Crystal & Space group & Case & measured & Theory & Remark & Calculated E$_{g}$ [eV] \\
\hline
NbLa$_{2}$AsO$_{8}$ & No. 119 & - & - & BEEF-vdW & - & 4.18 \\
monoclinic niobium(IV) telluride & - & - & band gap = 0 eV (a metal, no gap) & r2SCAN+D3(BJ) & - & 0.00 \\
indium sulphide & No. 44 & -1% uniaxial strain parallel to [100] & unstrained In2S3 (I41/amd): band gap = 2.12 eV (powder, optical characterisation) & PBEsol & - & 0.69 \\
Al$_{2}$La$_{2}$Se & No. 166 & - & - & HSE06 & - & 0.00 \\
Mg$_{2}$K$_{2}$Si$_{2}$O$_{7}$ & No. 162 & - & - & HSE06 & - & 7.03 \\
indium(II) telluride & No. 166 & - & InTe (I4/mcm): band gap = 0.22 eV (polycrystal, optical absorption) & HSE06+D3(BJ) & - & 0.94 \\
Ga$_{3}$NSb$_{2}$ & No. 119 & - & - & HSE06 & - & 0.00 \\
MoNbSe$_{3}$Te & No. 156 & (0001) biaxial strain, ε = -1% & - & rVV10 & - & 0.00 \\
HfTi2GeO8 & Imm2 & - & - & HSE06 & - & 3.22 \\
AlGa$_{2}$Mg$_{4}$Ba & No. 123 & - & - & HSE06 & - & 0.00 \\
Ni2B & I4/mcm & - & band gap = 0 eV (metallic, no gap) & TPSS & - & 0.00 \\
HfSi & Cmcm & - & - & WC & - & 0.00 \\
FeCaSrBaO$_{5}$ & No. 44 & under 4 GPa pressure & - & PBEsol & - & 0.00 \\
ilmenite-type sodium niobium oxide & No. 148 & +2% (0001) biaxial strain, out-of-plane dimension fixed & unstrained NaNbO3 (perovskite, Pbcm): band gap = 3.3 eV & PBE0 & - & 6.29 \\
Mg2LiInS4 & I-42m & - & - & LDA & - & 2.48 \\
BiCaO$_{2}$I & No. 63 & - & - & HSE06 & - & 3.78 \\
GaCu$_{3}$Ti$_{2}$ & No. 166 & at the lattice parameters of Sc$_{2}$Cu$_{3}$Ga & - & r²SCAN & - & 0.00 \\
Ag$_{2}$GeTeO$_{6}$ & No. 146 & at the lattice parameters of Ag$_{2}$SiTeO$_{6}$ & - & r2SCAN+D3(BJ)-ATM & - & 1.10 \\
Mg2Si & Fm-3m & -1.5% biaxial strain in the (110) plane & unstrained Mg2Si (Fm-3m): band gap = 0.8 eV (approximate value) & HSE06 & - & 0.41 \\
Co$_{2}$MnMg & No. 123 & (001) biaxial strain, ε = -1.5% & - & PBEsol & - & 0.00 \\
AlSc$_{3}$Mg$_{2}$O$_{8}$ & No. 166 & - & - & HSE06 & - & 6.07 \\
Ni$_{9}$PtMn$_{2}$ & No. 164 & - & - & HSE12 & - & 0.00 \\
AuCuHgSnS4 & I-4 & - & - & HSE06 & - & 0.42 \\
orthorhombic cesium lead tribromide & No. 62 & -0.8% uniaxial strain parallel to [010] & - & HSE06 & - & 3.76 \\
Zn$_{5}$SSe$_{3}$Te & No. 160 & - & - & HSE06 & - & 1.35 \\
rhombohedral graphite (carbon) & - & (0001) biaxial strain, ε = -2.4% & C (diamond, Fd-3m): band gap = 5.47 eV (undoped) & rSCAN & - & 0.00 \\
CdAg$_{2}$GeSeTe$_{3}$ & No. 8 & +2% axial strain along [100] at fixed cross-section & - & rSCAN & doubtful: the gap is so narrow that the bands may be crossed or inverted & 0.09 \\
Rh$_{6}$Li$_{3}$Si$_{2}$Ge & No. 71 & - & - & HSE06 & - & 0.00 \\
CuMoNbZr & No. 216 & at the lattice parameters of ZrNbMoIr & - & SCAN & - & 0.00 \\
Lu$_{3}$Se$_{2}$SF$_{3}$ & No. 155 & - & - & optPBE-vdW & - & 1.86 \\
Au$_{5}$SiSb & No. 123 & - & - & vdW-DF2 & - & 0.00 \\
Al$_{2}$In$_{2}$N$_{3}$P & No. 25 & - & - & r2SCAN+rVV10 & - & 0.33 \\